| Formula | Symmetry | Case | Functional | Remark | Result | experimental value |
|---|---|---|---|---|---|---|
| zinc thiogallate(101) surface | #121 | 9.3 Å film | DFT-r2SCAN | - | ionization energy 6.56 eV | - |
| copper | #225 | - | LDA (VWN) | - | density of states within about 0.4 eV of the Fermi level 0.281 states/eV per atom | - |
| TiNiSi4(11-20) surface | #166 | 3.6 Å film | DFT-PBE | - | density of states within about 0.2 eV of the Fermi level 0.480 states/eV per atom | - |
| WMoS3Se | #156 | neutral S_Mo defect, 24-atom cell, from the pure elements | PBE+D3(BJ) | - | defect formation energy 5.66 eV | - |
| graphite (carbon) | #194 | freestanding sheet, 4 layers | DFT-r2SCAN | doubtful | work function 4.37 eV | C (graphene, P63/mmc): work function 4.31 eV (monolayer, film, 300 K, scanning Kelvin probe microscopy with gold-calibrated tip) |
| AlN | Fm-3m | (110) surface, 8.6 Å film | PBE+D3(BJ) | - | ionization energy 4.54 eV | AlN (P63mc): ionisation energy 9.5 eV (air-exposed epitaxial film, unchanged after sputter and anneal, synchrotron ARUPS) |
| CoNiSi4 | #166 | neutral Ni_i defect, 24-atom cell, from the pure elements | DFT-PBE | doubtful: it includes the strain energy of another functional's geometry | defect formation energy 0.80 eV | - |
| body-centered cubic tungsten(111) surface | - | 10.9 Å film | DFT-PBE | doubtful: it includes the strain energy of another functional's geometry | surface energy 3.62 J/m2 | W (Im-3m): mean surface energy 2.9 J/m² |
| Ni6InAs | P4/mmm | Al substituting for In, 1 in 4 | DFT-PBEsol | - | substitution energy -1.39 eV | - |
| Cd3ZnS2Se2(010) surface | #8 | 8.3 Å film | DFT-PBEsol | - | mean distance to the nearest neighbour 2.418 Å; distance between the film's outermost nuclei 6.702 Å; shortest distance between two atoms 2.248 Å | - |
| Sr2HfSiO6(110) surface | #225 | 5.5 Å film | HSE06@PBE | - | ionization energy 5.89 eV | - |
| TaSiC2 | P63mc | (11-20) surface, 6.4 Å film | DFT-PBE | - | electron affinity 4.06 eV | - |
| L10 NiFe(101) surface | #123 | 8.2 Å film | r2SCAN+rVV10 | - | density of states within about 0.2 eV of the Fermi level 0.732 states/eV per atom; spin polarisation near the Fermi level -60.77 %; largest spin moment on one atom 3.119 μB | - |
| 4H-cadmium iodide | #186 | - | PBE+D3(BJ) | - | volume 35.4 Å³/atom | CdI2 (P3m1): volume 35.47 Å³/atom (diffraction) |
| diamond cubic silicon(001) surface | #227 | 9.5 Å film, hydrogen-capped | HSE06@PBE | - | calculated smallest direct gap 1.957 eV | bulk Si (Fd-3m): smallest direct gap 3.4 eV (298 K, at Γ) |
| Ta2CS | - | (11-20)-oriented film, about 8 Å thick (on the ordered crystal's own axes), with Si for the outermost C | r2SCAN+SOC | - | density of states within about 0.2 eV of the Fermi level 0.490 states/eV per atom | - |